Formula; Symmetry; Case; observed; Method; Remark; Result
GaSe; I4/mcm; -; -; r2SCAN meta-GGA; -; min. optical phonon freq. at Γ (imag. as negative) -67.42 cm⁻¹
Ti2AlRuO6; #146; -; -; rSCAN; -; calculated energy band gap 0.00 eV
IrNiSi; #216; -; -; WC; -; calculated energy band gap 0.00 eV
t-ZrO2; -; -1.5% uniaxial strain along [001]; unstrained ZrO2 (tetragonal, P42/nmc): highest zone-centre phonon 648 cm⁻¹ (powder, Raman spectroscopy); rigid-ion Morse (force field); "doubtful: this method may have relaxed the cell to another structure than the given one; without LO-TO splitting"; highest phonon wavenumber at q = 0 (without LO–TO splitting) 757 cm⁻¹
ordered Cd0.25Zn0.75S; #6; -0.8% biaxial strain in the (100) plane; -; PET-OMat-S (machine-learned potential); -; "strain energy per atom 1.063 meV per atom; mean in-plane stress (negative in compression) -0.998 GPa"
Sn; #227; at 8 GPa; Sn (Fd-3m) at ambient pressure: volume 34.19 Å³/atom (diffraction); DFT (PBEsol); -; volume per atom 30.3 Å³/atom
TlI; -; 2D form, +1% biaxial strain in its plane; -; DFT (PBE); -; min. optical phonon freq. at Γ (imag. as negative) 19.41 cm⁻¹
Ge-I; -; -; -; PBEsol+SOC; doubtful; near-Fermi-level density of states (DOS, window half-width ≈ 0.4 eV) 0.045 states/eV per atom
Sc2AlN3; #71; +1.5% biaxial strain in the (001) plane; -; DFT-LDA; -; volume per atom 10.3 Å³/atom
CaV2O6; C2/m; +1% uniaxial strain along [001]; -; DFT (PBEsol); -; calculated smallest direct gap 2.832 eV
SrCo2ZrO6; #123; -; -; r2SCAN meta-GGA; doubtful; near-Fermi-level density of states (DOS, window half-width ≈ 0.2 eV) 0.131 states/eV per atom
Ba2AlTaO6; #225; -; -; HSE06@PBE; -; calculated energy band gap 5.48 eV
InGaNAs; #160; -; -; PBE+D3; -; near-Fermi-level density of states (DOS, window half-width ≈ 0.2 eV) 0.325 states/eV per atom
β-Ag2Te; #14; -; Debye temperature 150 K (α, monoclinic, 80 K); DFT (PBEsol); -; "G_Hill 18.22 GPa; Hill Young's modulus E_H 50.33 GPa; Poisson's ratio from the Hill-averaged bulk and shear moduli 0.381; longitudinal acoustic velocity (polycrystalline average) 3.303 km/s; shear sound speed (polycrystalline) 1.446 km/s; Debye characteristic temperature from elastic data 174.0 K"
HfSiO4; #69; -2.4% uniaxial strain along [010], other dimensions held; -; r2SCAN meta-GGA; -; CBM effective mass 0.74 m₀
Ge3N2P2; Pm; -2% biaxial strain in the (001) plane; -; SevenNet-0 (machine-learned potential); -; volume per atom 16.2 Å³/atom
La2TiGaO6; #123; -; -; HSE06 hybrid DFT; -; total magnetic moment per atom 0.09 μB/atom
Ru2Nb2CN3; #139; at 10 GPa; -; r2SCAN meta-GGA; -; "a-axis lattice constant 4.319 Å; c 8.667 Å; calculated density 9.078 g cm⁻³; mean nearest-neighbour distance 2.143 Å; Ru-site bond length averaged over the 6 nearest neighbours 2.162 Å"
HfZr3Mo2N6; #164; +0.5% biaxial strain in the (11-20) plane; -; DFT (PBEsol); -; calculated energy band gap 0.00 eV
Li2Pt; #194; -; Li2Pt (P6/mmm): volume 13.52 Å³/atom (diffraction); optB88-vdW; -; volume per atom 13.7 Å³/atom
TiRu3O8; #71; +1.6% biaxial strain in the (001) plane, other dimensions held; -; r2SCAN meta-GGA; -; "near-Fermi-level density of states (DOS, window half-width ≈ 0.4 eV) 0.658 states/eV per atom; mean in-plane stress (negative in compression) 9.942 GPa"
MoS2; -; 2D form; -; WC; -; calculated smallest direct gap 1.788 eV
calcite-type NaNO3; -; at 6 GPa; -; HSE06@PBE; -; calculated smallest direct gap 5.519 eV
ReSnS2Se2; #156; -; -; rev-vdW-DF2; -; "calculated density 6.794 g cm⁻³; mean nearest-neighbour distance 2.560 Å; a-axis lattice constant 3.502 Å; c 12.13 Å; Re-site bond length averaged over the 6 nearest neighbours 2.500 Å"